Computed values

indium monotelluride [Fm-3m] / B3LYP / formation enthalpy -0.3 eV per atom; vs measured: InTe (I4/mcm): formation enthalpy = -17.2 kcal/mol (298 K)
rock-salt potassium bromide / revTPSS / formation enthalpy -1.8 eV per atom; vs measured: formation enthalpy = -393.9 kJ/mol (compiled standard enthalpy)
GdIr2 [Fd-3m] / optB88-vdW / formation enthalpy -0.8 eV per atom; vs measured: formation enthalpy = -210 kJ/mol (powder, direct synthesis calorimetry)
Ni2ZrSn [Fm-3m] / rVV10 / formation enthalpy -0.5 eV per atom